Simulation summary

NbCrN [P4/nmm] / PBE / unit cell dimension a: 3.021 Å / c lattice constant: 7.374 Å / density: 7.843 g cm⁻³ / average nearest-neighbor distance ⟨d$_{NN}$⟩: 2.073 Å [experiment: a = 3.029, c = 7.36 Å (powder X-ray diffraction)]
NaLaTi$_2$O$_6$ [I$\bar{4}$2m], (001) biaxial strain, ε = +2.4% / PBEsol / lowest ω$_{opt}$(Γ) (< 0 if imaginary): -167.6 1/cm / orientationally averaged electronic relative permittivity ε$_r$,∞: 6.644 / long-wavelength index of refraction (isotropic average): 2.578
Mo$_3$VS$_4$Se$_4$ [P3m1] / PBE / net spin moment: 0.07 μ_B/atom
Ge3Si5 [Amm2], -1% biaxial strain in the (100) plane / SevenNet-0 (machine-learned potential) / average volume per atom: 21.2 Å³ per atom
GeSe, 2D sheet / HSEsol / CBM depth below vacuum: 4.15 eV
ordered Zn$_{0.5}$Hg$_{0.5}$Se$_{0.75}$Te$_{0.25}$ [Pm], -1.2% [100] uniaxial strain / r²SCAN / E$_{strain}$: 0.931 meV per atom / uniaxial normal stress (compression negative): -0.887 GPa
PbSnO3 [Pm-3m], at 5 GPa / LDA / calculated minimum direct band gap: 2.951 eV [experiment: PbSnO3 (Fd-3m) at ambient pressure: band gap = 2.8 eV (powder, UV-vis diffuse reflectance)]
TaPt$_2$Te$_6$ [C2/m], pressurized to 4.5 GPa / r2SCAN+D3(BJ) / N(E) within ~0.2 eV of E$_F$: 0.441 states/eV per atom